Calculated properties

According to DFT (r2SCAN), In2 N5 Sc3 (space group Immm) has a B$_{0}$ of 201 GPa.
At the PBEsol+D4 level, Cs1 H2 Na1 (space group R3m) shows a second-order elastic constant C$_{13}$ of 3.70 GPa, a second-order elastic constant C$_{33}$ of 44.56 GPa, a second-order elastic constant C$_{44}$ of 7.98 GPa, a ν (Hill average) of 0.267, a polycrystalline longitudinal sound velocity of 2.816 km/s and a speed of sound (shear waves, polycrystal) of 1.587 km/s.
At the r2SCAN+SOC level, Mn1 Mo3 (space group Cmmm) shows an electronic DOS in a window of about ±0.2 eV centered on the Fermi energy of 0.801 states/eV per atom, a max. atomic spin moment m$_{s}$ of 3.198 μ_B and a largest single-atom μ$_{orb}$ (magnitude) of 0.016 μ_B.
According to r2SCAN+D3(BJ)-ATM, C7 Ge5 Ti2 (space group R3m) (+2.4% biaxial strain parallel to (0001)) has an E$_{strain}$ of 17.88 meV atom⁻¹ and an average of the two in-plane principal stresses (tension taken as positive) of 9.343 GPa.
According to DFT (r2SCAN), Cs4 Na4 Po1 Te3 (space group I4mm) has an E$_{form}$ of -1.21 eV atom⁻¹.
According to hybrid DFT (HSE06), Ag2 Pd3 Zn1 (space group P4/mmm) has an electronic DOS in a window of about ±0.2 eV centered on the Fermi energy of 0.193 states/eV per atom.
According to BEEF-vdW, Al1 Bi1 La1 O6 Ru1 (space group R3) (external pressure of 12 GPa) has an electronic DOS in a window of about ±0.2 eV centered on the Fermi energy of 0.435 states/eV per atom, a spin polarisation in the vicinity of the Fermi level of -94.04 % and a max. atomic spin moment m$_{s}$ of 0.724 μ_B.
According to DFT (PBEsol), Cu2 Mo1 Ti1 (space group Imm2) has an E$_{form}$ of 0.15 eV atom⁻¹.
According to MACE-MPA-0 (machine-learned potential), Eu1 Mn2 Sb2 (space group P3m1) has an atomic volume of 27.6 Å³/atom. Experimentally, Eu1 Mn2 Sb2 (P-3m1) has a volume of 27.71 Å³/atom (diffraction).
According to PBEsol+DMFT, Cu3 O3 S1 Sr1 (space group Pm) has a max. long-lived d moment (PM state) of 0.385 μ_B, a maximum short-time (τ = 0) d-shell moment of 0.856 μ_B and a quasiparticle mass renormalisation of 2.489.
According to GAM, Au1 Br3 Rb4 (space group Cmmm) has an E$_{form}$ of -1.43 eV atom⁻¹.
At the DFT (r2SCAN) level, Ge4 Hf1 Ta4 Ti2 Zr1 (space group Amm2) (external pressure of 8 GPa) shows a cell length a of 5.331 Å, a cell parameter along the b axis of 5.331 Å, a lattice parameter c of 14.34 Å, a D$_{calc}$ of 11.24 g/cm³, a mean distance to the closest neighbouring atom of 2.660 Å and a shortest Ge–X distance (X in the first shell) of 2.642 Å.
According to SevenNet-l3i5 (machine-learned potential), Ga7P2Bi2Sb3 (space group R3m) has a B$_{0}$ of 43 GPa.
According to DFT-LDA, HfTiNbN3 (space group I4mm) has an electronic DOS in a window of about ±0.2 eV centered on the Fermi energy of 0.362 states/eV per atom.
According to DFT-LDA, In3 Pd3 Pt3 Sc2 Zr1 (space group Imm2) (remark: doubtful: it includes the strain energy of another functional's geometry) has an E$_{mix}$ (ref. ScPtPdIn and ZrPtPdIn, both F$\bar{4}$3m) of -0.417 meV atom⁻¹.
At the PET-MAD-S 1.6 (machine-learned potential) level, F3 Li2 Rb1 (space group Immm) shows a B$_{0}$ of 51 GPa.
At the r2SCAN+D3(BJ) level, K2NaLiSSe (space group Pmm2) (+1% biaxial strain in the (100) plane, other dimensions held) (remark: without LO-TO splitting) shows a top zone-centre optical mode of 305 cm-1.
At the hybrid DFT (HSE06) level, GaNbO4 (space group F-43m) (remark: doubtful) shows a hole effective mass (harmonic mean over directions) of 3.782 m0.
At the DFT (r2SCAN) level, 211 MAX phase Ta$_{2}$AlC (-1% biaxial strain parallel to (11$\bar{2}$0)) shows a cell length a of 3.057 Å, a lattice parameter c of 13.79 Å, a D$_{calc}$ of 11.82 g/cm³, a mean distance to the closest neighbouring atom of 2.328 Å, a shortest C–X distance (X in the first shell) of 2.164 Å and a distance from carbon to the furthest atom in its first coordination sphere of 2.175 Å. Measurements on unstrained Ta2AlC (P63/mmc) find a = 3.079, c = 13.854 Å (polycrystal, experiment) and a density of 11.82 g/cm³ (theoretical density from lattice parameters).
According to rev-vdW-DF2, Au3N (space group Pm-3m) has an E$_{form}$ of 0.89 eV atom⁻¹.
According to PBEsol+DMFT, HfFeIrTl (space group F-43m) has a max. long-lived d moment (PM state) of 0.753 μ_B, a maximum short-time (τ = 0) d-shell moment of 1.892 μ_B and a quasiparticle mass renormalisation of 2.101.
At the DFT (r2SCAN) level, Ca1 O1 (ε_[110] = +1.6%, uniaxial) shows a static dielectric constant κ of 14.5. Experimentally, unstrained Ca1 O1 (Fm-3m) has a static permittivity of 11.8 (283 K, at 2 MHz).
According to DFT (r2SCAN), Cl1 Cs1 O2 Rb1 (space group Cm) has a cell length a of 7.726 Å, a cell parameter along the b axis of 4.910 Å, a lattice parameter c of 8.074 Å, a D$_{calc}$ of 3.233 g/cm³, a mean distance to the closest neighbouring atom of 2.396 Å and an average distance d$_{avg}$ from Rb to the 7 nearest atoms of 3.103 Å.
According to hybrid DFT (HSE06), F6 Li2 Mo1 Na1 (space group R$\bar{3}$) has an E$_{form}$ of -2.83 eV atom⁻¹.
According to DFT (r2SCAN), Al1 H1 O3 Sr2 (space group I4mm) (-1.5% biaxial strain parallel to (110)) has a theoretical E$_{g}$ of 4.32 eV.
According to DFT (r2SCAN), NbPdS2 (space group P-6m2) has an atomic volume of 18.0 Å³/atom.
According to MS-B86bl, Cr4 Hf1 Nb1 (space group F$\bar{4}$3m) has an electronic DOS in a window of about ±0.2 eV centered on the Fermi energy of 0.589 states/eV per atom.
At the MACE-MPA-0 (machine-learned potential) level, Ag1 Pd1 Y2 (space group Fm$\bar{3}$m) shows a polycrystalline longitudinal sound velocity of 3.937 km/s, a speed of sound (shear waves, polycrystal) of 2.013 km/s and a Debye characteristic temperature from elastic data of 235.9 K.
According to hybrid DFT (HSE06), Ga1 S1 Sb3 Te5 (space group R3m) (external pressure of 2 GPa) has a theoretical E$_{g}$ of 0.00 eV.
According to DFT (r2SCAN), Si1 W1 Zr1 (space group Ima2) has a theoretical E$_{g}$ of 0.00 eV.
At the hybrid DFT (HSE06) level, SnTa2O6 (space group C2/c) shows an E$_{form}$ of -2.58 eV atom⁻¹.
At the DFT (r2SCAN) level, As1 Ga3 P2 (space group I$\bar{4}$m2) (-2% biaxial strain parallel to (001)) shows an E$_{strain}$ of 8.147 meV atom⁻¹ and an average of the two in-plane principal stresses (tension taken as positive) of -3.065 GPa.